Computed values

1. ZrAg2Ga in Fm-3m: SOGGA lowest zone-center optical phonon frequency (negative if imaginary) 117.4 cm⁻¹
2. Cu2InGaS4 in I-42m, #121, at p = 4.5 GPa: r2SCAN meta-GGA volume 18.9 Å³/atom
3. SrCaTi4O10 in P1, #1, biaxially strained by -3% in the (100) plane: DFT (PBEsol) volume 12.4 Å³/atom
4. AgCuGa2Te3Se in P1, P1 order with 50% unlike pairs: PET-MAD-S 1.6+D3(BJ) (machine-learned potential) volume 27.2 Å³/atom
5. VPtS4 in Cm, #8, parallel spin configuration: r²SCAN+D3(BJ) volume 18.7 Å³/atom
6. D022 VPt3: r2SCAN meta-GGA magnetic moment per atom 0.26 μ_B/atom [experimental value: saturation moment per atom 0.025 μB (4.2 K, high-field magnetization to 150 kOe)]
7. Bi2Te3 in Imm2, #44: MS1 volume 35.7 Å³/atom [experimental value: Bi2Te3 (R-3m): volume 33.95 Å³/atom (diffraction)]
8. Cr3C2 in Cmcm, +3% biaxial strain in the (001) plane: DFT-LDA density of states N(E) averaged over approximately EF ± 0.2 eV 0.773 states/eV per atom
9. Nb4VCo5 in P4/mmm, #123: DFT (PBEsol) density of states N(E) averaged over approximately EF ± 0.2 eV 1.094 states/eV per atom
10. LaAuCu4 in F-43m: r2SCAN meta-GGA volume 15.8 Å³/atom
11. HfZr2S3Se3 in R3, #146, [11-20] axis strained uniaxially by -0.5%: r²SCAN+D3(BJ) mean ε_trans 0.096 %
12. Sr2MgCl6 in C2/m, #12: rev-vdW-DF2 volume 24.8 Å³/atom
13. CaTi2In4 in I4/mmm, #139: r2SCAN meta-GGA density of states N(E) averaged over approximately EF ± 0.2 eV 0.839 states/eV per atom, VRH shear modulus G 43.77 GPa, VRH-averaged elastic modulus E 109.9 GPa, C11 117.7 GPa, C12 61.91 GPa, C13 48.19 GPa
14. In4AlP3As2 in I-4m2, #119: MACE-MPA-0 (machine-learned potential) lowest zone-center optical phonon frequency (negative if imaginary) 52.03 cm⁻¹
15. BeZn2SSe2 in Imm2, #44: r2SCAN meta-GGA E_f -0.90 eV/atom
16. Ru2PdSi2 in P4/mbm, #127: PET-OMat-S (machine-learned potential) volume 13.6 Å³/atom
17. HfZrPt2Pd4 in P4/mmm, #123: rev-vdW-DF2 calculated Eg 0.00 eV
18. Pb2MgSe3 in Immm: DFT-LDA calculated Eg 0.36 eV
19. KMn2S2 in I4/mmm, #139: MS-PBEl (remark: doubtful: it includes the strain energy of another functional's geometry) E_f -0.61 eV/atom
20. La4Ni3PtO10 in P-1, #2, biaxially strained by -2% in the (001) plane: HSE06 hybrid DFT volume 12.9 Å³/atom
21. NaGaSb in C2/m, #12: DFT (PBEsol) (remark: without LO-TO splitting) highest-frequency Γ mode without LO–TO splitting 228 cm⁻¹
22. HfGe2SiO8 in Pmmn, #59: AM05 me* 0.32 m0
23. C9H8BrNO in P-1: rVV10 volume 10.0 Å³/atom [experimental value: volume 10.67 Å³/atom (298 K, diffraction)]
24. Ta4Al23 in P63/mmc, #194, lattice parameters set to V4Al23 values: SevenNet-0 (machine-learned potential) (remark: without LO-TO splitting) highest-frequency Γ mode without LO–TO splitting 439 cm⁻¹
25. MgNi5Sn in P4/mmm, #123: DFT (PBEsol) E_f -0.01 eV/atom
26. C14H4Cl6N4 in P-1: r²SCAN+D3(BJ)-ATM+SOC E_f -0.05 eV/atom
27. PtAg in R-3m, #166: DFT (PBEsol) volume 15.6 Å³/atom
28. Fe2PdNi5 in Pmmm, #47: EAM (force field) bulk modulus B0 151 GPa
29. Al3P2As in Immm, #71: SevenNet-l3i5 (machine-learned potential) VRH shear modulus G 40.26 GPa, VRH-averaged elastic modulus E 105.0 GPa, VRH Poisson's ratio 0.303, polycrystalline longitudinal elastic wave velocity vl 6.305 km s⁻¹, S-wave velocity of the polycrystalline material 3.350 km s⁻¹, Debye temperature ΘD from the average sound velocity 435.1 K
30. Ba3Ta2CrO9 in P-3m1, #164, [0001] axis strained uniaxially by +2%: MACE-MPA-0 (machine-learned potential) volume 14.4 Å³/atom
31. NiAs-type MgTe in P63/mmc, #194, biaxially strained by +1.5% in the (0001) plane: TASK hole eff. mass (directional harmonic avg.) 0.381 m0
32. nickeline (NiAs), biaxially strained by +2.25% in the (0001) plane: CHGNet 0.3.0 (machine-learned potential) lowest zone-center optical phonon frequency (negative if imaginary) 47.43 cm⁻¹